Calculated properties

| Formula | Symmetry | Case | lab value | Theory | Remark | Result |
|---|---|---|---|---|---|---|
| AlCuYZn | R3m, #160 | - | - | DFT-PBEsol | - | average volume per atom 18.1 Å³ per atom |
| AuMg4 | I4/mmm, #139 | - | - | DFT-PBEsol | - | average volume per atom 20.1 Å³ per atom |
| RaBe2As2 | I4/mmm | - | - | DFT-HSE06 | - | calculated band gap 0.85 eV |
| ordered Ti2CS0.5Se0.5 | P-6m2, #187 | - | - | DFT-PBEsol | - | lowest optical-branch frequency at the BZ center (negative for an imaginary mode) 147.8 cm⁻¹; phonon-limited basal-plane resistivity at 300 K 15.92 μΩ·cm; c-axis ρe-ph at 300 K 19.32 μΩ·cm; electron-phonon coupling constant λ 0.106; mean free path le of conduction electrons at 300 K 20.75 nm |
| orthorhombic lanthanum gallate | - | +1.5% biaxial strain parallel to (001), zero out-of-plane strain | unstrained LaGaO3 (Pnma): band gap = 4.4 eV | HISS | - | calculated direct band gap 6.219 eV |
| GaSSeTl | R3m, #160 | - | - | r2SCAN+D3(BJ) | - | calculated density 6.240 g/cm^3; ⟨dNN⟩ 2.522 angstrom; lattice parameter along the a axis 3.832 angstrom; lattice parameter c 48.36 angstrom; average distance from the Tl site to its 4 nearest neighbors 2.621 angstrom |
| Ga4Mn | Im-3m, #229 | pressurized to 2 GPa | Ga4Mn (Im-3m): ordered moment = 0.8 μB (for Mn, at 1.5 K, by neutron powder diffraction, on a polycrystal) | DFT-r2SCAN | - | near-Fermi-level density of states (DOS, window half-width ≈ 0.4 eV) 0.241 states/eV per atom; highest Γ-point phonon frequency of the simulation cell 352.7 cm⁻¹; largest local spin magnetic moment μ_spin 1.874 μB |
| PbSn2Te4Zn | P2/m, #10 | - | - | DFT-PBEsol | - | B0 49 GPa |
| AgGaMn2Te4 | I-42m, #121 | at the lattice parameters of AgMn2InTe4 | - | HISS | - | calculated direct band gap 2.408 eV; largest local spin magnetic moment μ_spin 4.704 μB |
| SrPdCl6 | R-3 | - | - | DFT-PBEsol | doubtful | harmonic average of the effective mass of holes over crystal directions 2.400 m_0 |
| LiYSe2 | I41/amd | - | - | mBEEF | - | ΔHf -1.86 eV per atom |
| Ag3AsSe4 | P-43m, #215 | (111) plane strained biaxially by -0.8% | - | BLYP | doubtful | near-Fermi-level density of states (DOS, window half-width ≈ 0.2 eV) 0.720 states/eV per atom |
| GaIrMo4Nb2 | Pm, #6 | - | - | DFT-PBEsol | - | near-Fermi-level density of states (DOS, window half-width ≈ 0.2 eV) 1.121 states/eV per atom; VRH shear modulus G 94.25 GPa; modulus of elasticity (Hill average) 251.0 GPa; Poisson's ratio (Voigt–Reuss–Hill average) 0.331; longitudinal wave speed cL in a polycrystal 5.799 km s⁻¹; speed of sound (shear waves, polycrystal) 2.912 km s⁻¹ |
| CsN3 | R-3m | - | - | SG4 | doubtful | harmonic average of the effective mass of holes over crystal directions 2.462 m_0 |
| AlRu3TaZn | I4/mmm, #139 | - | - | DFT (LDA) | - | ΔHf -0.39 eV per atom |
| Na2LaScSeS3 | Pm | -1% biaxial strain in the (010) plane | - | DFT-r2SCAN | - | average volume per atom 23.3 Å³ per atom |
| ZrS3 | P21/m | +1.5% uniaxial strain along [010] | - | DFT (LDA) | - | strain energy Es 1.818 meV atom⁻¹; stress along the uniaxial loading direction (positive for tension) 2.143 GPa |
| ordered RuGe0.25Si0.75 | R3, #146 | - | - | rev-vdW-DF2 | doubtful: it includes the strain energy of another functional's geometry | ΔHf -0.47 eV per atom |
| Fe5Li | P4/mmm, #123 | - | - | DFT-HSE06 | - | net magnetic moment μ 2.46 μB per atom |
| MoN4TiZr2 | P3m1, #156 | - | - | DFT-PBEsol | - | lowest optical-branch frequency at the BZ center (negative for an imaginary mode) 94.68 cm⁻¹ |
| Au4Cu | I4/mmm | - | - | r2SCAN+D4+SOC | - | ΔHf -0.03 eV per atom |
| Ge3Se2Sn3Te4 | Cm, #8 | - | - | rVV10 | - | average volume per atom 30.1 Å³ per atom |
| C4Si3W | Amm2, #38 | (001) plane strained biaxially by -1.5% | - | DFT-r2SCAN | - | near-Fermi-level density of states (DOS, window half-width ≈ 0.2 eV) 0.227 states/eV per atom; strain energy Es 5.858 meV atom⁻¹; average in-plane stress (tensile positive) -5.838 GPa |
| Ta5Rh | P4/mmm | - | - | DFT-r2SCAN | - | ρ0λ along c 18.21 10⁻¹⁶ Ω m² |
| AgAl3Y4 | Pmmm, #47 | - | - | DFT-PBEsol | - | near-Fermi-level density of states (DOS, window half-width ≈ 0.2 eV) 0.652 states/eV per atom; VRH shear modulus G 34.72 GPa; modulus of elasticity (Hill average) 89.28 GPa; Poisson's ratio (Voigt–Reuss–Hill average) 0.286; longitudinal wave speed cL in a polycrystal 4.840 km s⁻¹; speed of sound (shear waves, polycrystal) 2.651 km s⁻¹ |
| Al2CdSeTe3 | P1, #1 | +3% uniaxial deformation along [010] | - | DFT-PBEsol | - | calculated direct band gap 1.578 eV |
| MgB2GeN4 | I-42m | - | - | PET-OMat-S (machine-learned potential) | without LO-TO splitting | highest-frequency Γ mode without LO–TO splitting 900 cm⁻¹ |
| AlAs7Au3In3 | R3m, #160 | - | - | MACE-MPA-0 (machine-learned potential) | - | lowest optical-branch frequency at the BZ center (negative for an imaginary mode) 15.85 cm⁻¹ |
| Na2Ga2S3Se | P3m1 | at 3 GPa | - | r2SCAN+D3(BJ) | - | average volume per atom 22.1 Å³ per atom |
| Mg4ScSr | F-43m, #216 | +2.4% uniaxial deformation along [110] | - | WC | - | calculated band gap 0.00 eV |
| La2AsTe | R-3m | +0.5% biaxial strain in the (11-20) plane | - | DFT (LDA) | - | average volume per atom 30.4 Å³ per atom |
| Ga2ZnZr | P4/mmm, #123 | - | - | DFT-r2SCAN | - | average volume per atom 16.5 Å³ per atom |